Calculated properties

HgZnSeTe (Pmm2) by PBE+D3 → lowest optical phonon frequency at Γ (imaginary shown as negative) 19.46 cm⁻¹
scheelite hafnium germanate by PBEsol → average electron effective mass 0.73 mₑ
InAlN2 (Pmn21), at 6 GPa by MACE-MPA-0 (machine-learned potential) → mean atomic volume 12.5 Å³/atom
InGaN2 (R3m), -2.4% biaxial strain in the (0001) plane by PBE → lattice strain perpendicular to the (0001) planes 1.251 %
BeGeCTe (I212121) by PBEsol (remark: doubtful) → D(E) averaged from about 0.2 eV below to about 0.2 eV above EF 0.160 states/eV per atom
Ba3Zr2O7 (I4/mmm), +4.5% shear strain between [110] and [001] by PBEsol → elastic strain energy 5.541 meV per atom, shear stress component 2.486 GPa
Mg3H4O5 (P-3m1), -2% uniaxial strain along [1-100] by r²SCAN+rVV10 → average electron effective mass 0.45 mₑ
MnRu3 (P4/mmm) by r2SCAN (remark: doubtful) → D(E) averaged from about 0.2 eV below to about 0.2 eV above EF 1.216 states/eV per atom, average band velocity magnitude at EF 4.557 10⁵ m/s
NbW2Mo (Pm), at 2 GPa by PBE → D(E) averaged from about 0.2 eV below to about 0.2 eV above EF 0.427 states/eV per atom, average band velocity magnitude at EF 7.481 10⁵ m/s
TaNbSe5 (Amm2) by SevenNet-l3i5 (machine-learned potential) → E_form -0.42 eV/atom
MnSnNP (P3m1), -0.5% uniaxial strain along [1-100] by PBEsol → lattice parameter a 3.310 Å, c 6.727 Å, crystal density 5.669 g cm⁻³, average nearest-neighbor distance 2.035 Å, minimum first-shell distance around P 2.192 Å, longest P bond length in the first coordination shell 2.193 Å
RhCu3Al8 (C2) by optB88-vdW → D(E) averaged from about 0.4 eV below to about 0.4 eV above EF 0.361 states/eV per atom
NaSb (P63/mmc), started as NiAs type by optB88-vdW → energy relative to the P21/c phase 436.4 meV per atom
SnGe3 (R3m) by PBEsol → mean atomic volume 25.8 Å³/atom
Ru2IrNi (Pmm2), +1% uniaxial strain along [100] by PBE → mean atomic volume 13.4 Å³/atom
GeSi3 (P2/m), -2.4% biaxial strain in the (100) plane by SevenNet-0 (machine-learned potential) → lowest optical phonon frequency at Γ (imaginary shown as negative) 103.4 cm⁻¹
Cu4NH (P-43m) by SevenNet-l3i5 (machine-learned potential) (remark: doubtful: the cell is unstable against strain in DFT) → C11 126.1 GPa, C12 103.3 GPa, C44 -16.21 GPa
ZrMoN2 (P-3m1) by PBE → mean atomic volume 11.2 Å³/atom
As2P5I3 (Cm), at 8 GPa by LDA → D(E) averaged from about 0.2 eV below to about 0.2 eV above EF 0.336 states/eV per atom
GeSb2Te4 (I-4m2), at 0.5 GPa by LDA → mean atomic volume 29.9 Å³/atom
Ga4NPAs2 (R3m), on the lattice of Al4NPAs2 by PBEsol → average nearest-neighbor distance 2.233 Å, avg. 1NN shell distance (Ga site) 2.308 Å
rutile-type magnesium fluoride, +0.8% biaxial strain in the (001) plane by HSE06@PBE → calculated min. direct gap 9.049 eV [measured: unstrained MgF2 (P42/mnm): optical gap = 11.8 eV (single crystal, approximate one-photon absorption edge)]
MgZnSe2 (P3m1) by PBEsol → bulk modulus B0 55 GPa
NbW3CN3 (Cm) by MACE-MPA-0 (machine-learned potential) (remark: without LO-TO splitting) → maximum zone-center phonon frequency (no LO-TO splitting) 516 cm⁻¹
Hf2Sn2SeS7 (P1), +1% biaxial strain in the (001) plane by PBEsol → longest S bond length in the first coordination shell 2.861 Å, lattice strain perpendicular to the (001) planes -0.827 %
ZrSi5C6 (P3m1) by SevenNet-0 (machine-learned potential) → bulk modulus B0 201 GPa
FeNi3B4 (Pm), +5.4% shear strain between [010] and [001] by r2SCAN → density of states at the Fermi level 0.351 states/eV per atom, spin polarisation near the Fermi level -20.40 %, largest local magnetic moment (spin contribution) 1.639 μ_B
K4PtPdF12 (R-3m) by PBEsol (remark: doubtful: it includes the strain energy of another functional's geometry) → E_form -2.12 eV/atom
LaYCo4Au4As4 (Pm) by PBE → D(E) averaged from about 0.4 eV below to about 0.4 eV above EF 0.753 states/eV per atom, spin polarisation near the Fermi level -18.04 %, largest local magnetic moment (spin contribution) 0.550 μ_B
SnSiSSe3, atomically thin sheet by PBEsol (remark: doubtful) → E_vac − E_CBM 5.69 eV
hexagonal barium titanium sulfide (P63/mmc), at 6 GPa by PBE → mean atomic volume 20.9 Å³/atom [measured: BaTiS3 (P63/mmc) at ambient pressure: volume = 22.92 Å³/atom (diffraction)]
Mg2BiVO6 (Cmcm) by PBE+U → E_form -2.54 eV/atom